Simulation summary

Calculations on CoMn7 (Im-3m, no. 229) with DFT-PBE (remark: doubtful) yield a mass density of 7.944 g/cc, a mean NN distance of 2.469 Å, an a of 5.702 Å and a Mn-site bond length averaged over the 8 nearest neighbours of 2.469 Å. With DFT (LDA), we obtain for In3La (Pm-3m, no. 221) a mass density of 7.952 g/cc, a mean NN distance of 3.292 Å, an a of 4.656 Å and a La-site bond length averaged over the 12 nearest neighbours of 3.292 Å. In the lab, In3La (Pm-3m) shows a = 4.739 Å.